Crystal & Symmetry & Case & Method & Remark & Result & measured \\
\hline
MgSc2S4 & R-3m & +1.8% shear strain between [11-20] and [1-100] & r²SCAN+D3(BJ) & - & computed smallest direct gap 2.591 eV & unstrained MgSc2S4 (Fd-3m): band gap = 3.0 eV (powder, 300 K, optical) \\
ordered Hf$_3$Te$_{0.75}$S$_{0.25}$ & No. 1 & +3.6% (001) biaxial strain, out-of-plane dimension fixed & r²SCAN & doubtful & strain energy E$_s$ 44.55 meV/atom & - \\
HfZrTiRuN4 & P2/m & +4.5% biaxial strain in the (001) plane & PBEsol & - & density of states within about 0.2 eV of the Fermi energy 0.742 states/eV per atom; strain energy E$_s$ 49.67 meV/atom; average in-plane stress (tensile positive) 16.70 GPa & - \\
ReFeCoGe & No. 216 & - & HISS & - & wavenumber of the lowest-lying optical phonon at the Brillouin zone centre (negative if imaginary) 126.5 cm-1 & - \\
Pb2In2S3Po2 & P-3m1 & +2.4% biaxial strain in the (0001) plane & rVV10 & - & computed band gap E$_g$ 0.00 eV & - \\
Cu4MnTe4 & I-42m & - & LDA & - & magnetization M 0.37 μB per atom & - \\
GaAl$_5$P$_6$ & No. 157 & ε_[11$\bar{2}$0] = +0.5%, uniaxial & PBEsol & - & average volume per atom 20.5 Å³/atom & - \\
Pb$_2$Sn$_4$Se$_5$Te & No. 156 & - & PET-OMAD-S (machine-learned potential) & - & G$_H$ 22.96 GPa; polycrystalline Young's modulus (Hill) 59.03 GPa; stiffness matrix element C11 75.28 GPa; stiffness matrix element C12 22.73 GPa; stiffness matrix element C13 38.91 GPa; stiffness matrix element C33 61.76 GPa & - \\
Sc$_2$Co$_3$Ir$_3$B$_4$ & No. 191 & [1$\bar{1}$00]–[0001] shear strain: +3.38% & CHGNet 0.3.0 (machine-learned potential) & - & strain energy E$_s$ 2.411 meV/atom; σ$_{shear}$ 2.114 GPa & - \\
ZnFeCr$_3$AlSe$_8$ & No. 160 & - & r²SCAN & not the ground state & computed band gap E$_g$ 0.00 eV & - \\
Sr$_2$Ti$_2$Sb$_2$OF$_2$ & No. 139 & - & LDA+SOC & - & density of states within about 0.2 eV of the Fermi energy 0.424 states/eV per atom & - \\
ordered GaSe$_{0.2}$S$_{0.8}$ & No. 71 & - & PET-OMAD-S (machine-learned potential) & - & ΔH$_f$ -0.42 eV atom⁻¹ & - \\
A15 trimolybdenum silicide & - & -3% (001) biaxial strain & PBEsol & - & average volume per atom 13.8 Å³/atom & unstrained Mo3Si (Pm-3n): volume = 14.64 Å³/atom (diffraction) \\
BaCo$_2$Si & No. 194 & -3.6% (0001) biaxial strain, out-of-plane dimension fixed & PBEsol+DMFT & - & computed band gap E$_g$ 0.00 eV & - \\
B$_7$As$_3$Sb$_4$ & No. 146 & - & HSE06 & - & computed smallest direct gap 2.674 eV & - \\
Te3As4 & R-3m & -1.2% biaxial strain in the (0001) plane & rev-vdW-DF2 & - & density of states within about 0.2 eV of the Fermi energy 0.118 states/eV per atom; strain energy E$_s$ 2.294 meV/atom; average in-plane stress (tensile positive) -1.153 GPa & - \\
AlCo$_2$Cu$_4$ & No. 1 & - & EAM (force field) & without LO-TO splitting & top zone-centre optical mode 307 cm-1 & - \\
Mo7Cu & I4/mmm & - & r²SCAN & - & computed band gap E$_g$ 0.00 eV & - \\
Sc2VPO8 & I-4m2 & - & PET-OMat-S (machine-learned potential) & - & average volume per atom 11.5 Å³/atom & - \\
VNi$_3$Se$_4$ & No. 44 & - & PBEsol & - & density of states within about 0.4 eV of the Fermi energy 0.795 states/eV per atom; spin polarization around the Fermi energy 1.34 %; maximum site-projected spin moment 0.752 μB; energy relative to the P$\bar{4}$3m ordering 65.91 meV/atom & - \\
HfPtSSe$_3$ & No. 6 & - & BEEF-vdW & - & bulk modulus 21 GPa & - \\
Ni3Sn4 & C2/m & +4.5% shear strain between [001] and [010] & BEEF-vdW & - & density of states within about 0.2 eV of the Fermi energy 0.409 states/eV per atom & - \\
RbCl$_2$ & No. 139 & -1.5% (110) biaxial strain & HISS & - & computed smallest direct gap 5.140 eV; orientationally averaged effective hole mass (harmonic average) 1.702 m₀; strain energy E$_s$ 1.233 meV/atom; average in-plane stress (tensile positive) -0.341 GPa & - \\
IrIn$_4$ & No. 229 & fixed CoIn$_4$ cell & HSE06 & - & computed band gap E$_g$ 0.00 eV & - \\
MgLa$_2$TaO$_6$ & No. 148 & -3% (11$\bar{2}$0) biaxial strain & PBEsol & - & average volume per atom 12.0 Å³/atom & - \\
BaAgBi & No. 194 & -1.5% (11$\bar{2}$0) biaxial strain & MACE-MPA-0 (machine-learned potential) & - & average volume per atom 32.9 Å³/atom & unstrained BaAgBi (P63/mmc): volume = 32.17 Å³/atom (293 K, diffraction) \\
Ru$_2$NiCuAl$_2$ & No. 99 & - & WC & - & average volume per atom 12.6 Å³/atom & - \\
K2Li4LuScSb4 & C2/m & - & r²SCAN & - & average volume per atom 26.3 Å³/atom & - \\
Ag2ZnBr2I2 & P1 & - & GFN1-xTB (tight binding) & - & bulk modulus 14 GPa & - \\
Ti$_3$TaAl$_2$N$_2$ & No. 164 & -1.5% uniaxial deformation along [11$\bar{2}$0], cell otherwise fixed & PBEsol & - & computed band gap E$_g$ 0.00 eV & - \\
Re3FePdNi3 & P4mm & - & SCAN+rVV10 & - & density of states within about 0.2 eV of the Fermi energy 0.882 states/eV per atom; spin polarization around the Fermi energy -15.27 %; maximum site-projected spin moment 3.107 μB & - \\
Sn$_4$S$_5$Se$_2$Te & No. 156 & ε_[11$\bar{2}$0] = -2.25%, uniaxial & rev-vdW-DF2 & - & average volume per atom 24.6 Å³/atom & - \\